Computed values

Q: What does DFT (r2SCAN) give for CuAuWTe4 [P21/m]?
A: The K_0 is 18 GPa.

Q: What does r2SCAN+U, Reuss's bound at 300 K give for the lithium vanadium oxide Li2VO3 [C2/m]?
A: The Reuss bound on the bulk modulus at room temperature calculated with r²SCAN+U is 103.9 GPa.

Task: estimate the scattering in proportion to the density of states in r2SCAN with spin-orbit coupling result for cubic perovskite CsCdBr3 (temperature: 600, doping: 21).
Answer: Seebeck coefficient α with DOS-proportional scattering at a p-type doping level of 10²¹ cm⁻³ and 600 K 89 uV/K

Task: estimate the r2SCAN+rVV10, from the Fermi surface result for Sr3Ge2P2 [P2_1/m].
Answer: ⟨ω_p⟩ 1.95 eV

Q: What does r2SCAN+rVV10 give for AgI [F-43m]?
A: The net magnetization is 0.00 μ_B/atom.

Q: What does DFT (r2SCAN) give for alpha-quartz GeO2?
A: The highest principal lattice thermal conductivity (LTC) at room temperature from an r2SCAN phonon BTE calculation is 10.60 W/m·K.

Q: What does DFT (r2SCAN) give for Al2Ti2GeO9 [R-3c]?
A: The formation energy is -2.91 eV per atom.

Q: What does DFT (r2SCAN) give for intermetallic La3Ir [Pnma]?
A: The width of the photon-energy range with indefinite permittivity is 0.00 eV, the chroma √(a*² + b*²) is 9, the color coordinate L* is 79, the color coordinate a* is 4, the colour coordinate b* is 8 and the minimum plasma energy over polarizations is 2.01 eV.

Task: estimate the r2SCAN+rVV10 result for CoHf3Ti3TaO16 [P1].
Answer: mean atomic volume 10.4 Å³ per atom

Task: estimate the DFT (r2SCAN) result for the strontium mercury oxide SrHgO2 [R-3m].
Answer: mean atomic volume 20.2 Å³ per atom
When SrHgO2 (P3221) is measured, the volume is 20.14 Å³/atom (diffraction).

Q: What does DFT (r2SCAN) give for the cesium barium antimonide CsBaSb [Pnma]?
A: The formation energy is -1.01 eV per atom.

Task: estimate the DFT (PBEsol) result for K6Ca4Mn10Sn3Sb7 [P4mm].
Answer: K_0 30 GPa

Task: estimate the DFT (r2SCAN) result for intermetallic MgAl3 [R-3m].
Answer: shear modulus 37 GPa and elastic modulus (E) 96 GPa

Q: What does DFT (r2SCAN) give for the indium tin selenide In2SnSe3 [P-3m1]?
A: The density is 6.26 g/cm^3, the energy of cohesion is 3.09 eV per atom and the total DOS at the Fermi energy is 0.38 per eV per atom.

Q: What does phonons at Γ and the response to a field (r2SCAN) give for ZnSb2 [Pna21] (temperature: 900, bands: hse06, carriers: electrons, doping: 19)?
A: The static permittivity entered in the AMSET transport calculation is 13.6 and the effective POP energy is 19 meV.

Task: estimate the DFT (r2SCAN) result for the lanthanum bismuth oxide LaBiO4 [C2/c].
Answer: density 7.67 g/cm^3, energy relative to competing phases 18 meV atom⁻¹ and energy of cohesion 5.09 eV per atom